fluorite TiO$_2$ was studied in PBE, where its hole mass (harmonic mean over directions) equals 0.573 m_e, its shear modulus (Hill average) equals 82.27 GPa, its Young's modulus (Hill average) equals 222.2 GPa, its elastic constant C11 equals 590.4 GPa and its elastic constant C12 equals 75.89 GPa. As measured, TiO2 (anatase, I41/amd) has a hole mass of 0.8 m_e (298 K). As measured, TiO2 (phase not stated) has a Young's modulus of 290 GPa (ceramic). As measured, TiO2 (tetragonal) has a shear modulus of 113 GPa (293 K, polycrystal average from single-crystal data).
Within Tersoff (force field), hexagonal ordered Si$_{0.5}$Ge$_{0.5}$ in P6$_3$mc, No. 186 (-3% biaxial strain parallel to (11-20)) (remark: without LO-TO splitting) is found to have a top optical phonon of 542 cm-1. As measured, Si0.5Ge0.5 (diamond-type random alloy, Fd-3m) has a highest zone-centre phonon of 490 cm⁻¹ (film, 300 K, Raman scattering).
Within SCAN, monoclinic Ga$_2$AlN$_3$ in Cm, No. 8 is found to have a calculated smallest direct gap of 3.128 eV. In the lab, Ga2AlN3 (alloy, P63mc) shows a band gap of 4.09 eV (film, photoluminescence peak).
rhombohedral YSc$_2$GaN$_4$ in R3m, No. 160 was studied in PET-MAD-S 1.6+D3(BJ) (machine-learned potential) (remark: without LO-TO splitting), where its top optical phonon equals 682 cm-1.
rhombohedral Y$_3$GaN$_4$ in R-3m, No. 166 was studied in PBE, where its energy of formation equals -1.2 eV/atom.
Within HSE06@PBE, monoclinic ordered Sn$_{0.25}$Ge$_{0.75}$Se in Pm, No. 6 (-0.75% biaxial strain parallel to (001)) is found to have a calculated smallest direct gap of 1.178 eV.
elpasolite Cs$_2$LiLaCl$_6$ was studied in HSE06, where its calculated smallest direct gap equals 6.350 eV.
hexagonal MnGa$_2$SiO$_6$ in P-6m2, No. 187 was studied in MS2, where its net moment equals 0.5 μB/atom.
monoclinic ordered In$_{0.2}$Al$_{0.8}$Sb in Cm, No. 8 was studied in r²SCAN, where its mean distance from the Al site to its 4 nearest neighbours equals 2.683 Å.
monoclinic In$_3$Ga$_2$AlP$_6$ in Cm, No. 8 (+1.5% biaxial strain parallel to (001)) was studied in PET-OMAD-S (machine-learned potential), where its energy relative to the unstrained cell equals 3.191 meV/atom and its mean in-plane stress, positive in tension equals 1.494 GPa.
orthorhombic In$_2$GaP$_2$As in Imm2, No. 44 was studied in MACE-MPA-0 (machine-learned potential), where its elastic Debye temperature equals 282.1 K.
hexagonal CsVI$_3$ in P6$_3$/mmc, No. 194 (nonmagnetic calculation) was studied in rSCAN, where its calculated band gap equals 0.0 eV.
Within PBE+D4, orthorhombic B$_4$N$_3$P in Imm2, No. 44 (remark: without LO-TO splitting) is found to have a top optical phonon of 1533 cm-1.
monoclinic PtWTe$_4$ in P2/m, No. 10 was studied in rev-vdW-DF2, where its volume equals 26 Å³/atom.
monoclinic ordered Zr$_{0.25}$Ti$_{0.75}$O$_2$ in Cm, No. 8 (+2% biaxial strain parallel to (010)) was studied in PBEsol, where its volume equals 12 Å³/atom.
RuNiGe2 in P21/m was studied in rSCAN, where its calculated band gap equals 0.0 eV.
Within PBE, trigonal Cd$_6$S$_3$SeTe$_2$ in P3m1, No. 156 (+4.5% biaxial strain parallel to (0001)) is found to have a strain normal to the (0001) plane of -3.780 %.
Within PBE, trigonal AuInSn$_2$ in P-3m1, No. 164 is found to have a lowest optical phonon at the zone centre (negative if imaginary) of 51.17 cm⁻¹.
monoclinic ZrPtS$_4$ in C2/m, No. 12 (-0.8% uniaxial strain parallel to [001]) was studied in PBE0@PBE, where its calculated smallest direct gap equals 2.159 eV.
Within PET-OMAD-S+D3(BJ) (machine-learned potential), Sn3S5Se in P3m1 (remark: without LO-TO splitting) is found to have a top optical phonon of 348 cm-1.
orthorhombic TaOS in Cmmm, No. 65 (at 6 GPa) was studied in PET-OMat-S (machine-learned potential), where its volume equals 15 Å³/atom.
A two-dimensional structure of Hf$_2$SnTiS$_8$ was studied in PBE, where its ionization energy equals 6.3 eV.
Within PBE, Cu4OS in P-43m (+2% uniaxial strain along [111]) is found to have a volume of 16 Å³/atom.
tetragonal CdZnTiSe$_4$ in I-4, No. 82 (-1.5% biaxial strain parallel to (001)) was studied in PBEsol (remark: doubtful), where its mean electron mass equals 0.94 m_e.
rutile SnO2 in P42/mnm (+2.4% biaxial strain in the (001) plane) was studied in rigid-ion Morse (force field), where its lowest optical phonon at the zone centre (negative if imaginary) equals 166.5 cm⁻¹.
monoclinic In$_3$Al$_2$BP$_6$ in Cm, No. 8 was studied in PBE, where its volume equals 22 Å³/atom.
Within MACE-MPA-0 (machine-learned potential), orthorhombic InNa$_7$O$_4$ in Cmmm, No. 65 (remark: without LO-TO splitting) is found to have a top optical phonon of 325 cm-1.
Within revPBE, B2 ScPt in Pm-3m (remark: doubtful) is found to have a density of states within about 0.2 eV of the Fermi level of 0.561 states/eV per atom and a mean Fermi velocity of 7.876 10⁵ m/s.
Within HSE06@PBE, orthorhombic Be$_2$ZnF$_6$ in C222, No. 21 (+2.4% (001) biaxial strain, out-of-plane dimension fixed) is found to have a calculated band gap of 8.4 eV.
Within r²SCAN, orthorhombic InGaAlN$_3$ in Imm2, No. 44 (+3.6% biaxial strain parallel to (001)) is found to have a hole mass (harmonic mean over directions) of 0.437 m_e, an energy relative to the unstrained cell of 20.13 meV/atom and a mean in-plane stress, positive in tension of 7.090 GPa.
A two-dimensional structure of WMoSeTe$_3$ was studied in PBEsol (remark: doubtful), where its ionization energy equals 4.8 eV.
trigonal ScGe$_2$GaTe$_5$ in P3m1, No. 156 (-1% biaxial strain parallel to (0001)) was studied in rVV10, where its volume equals 29 Å³/atom.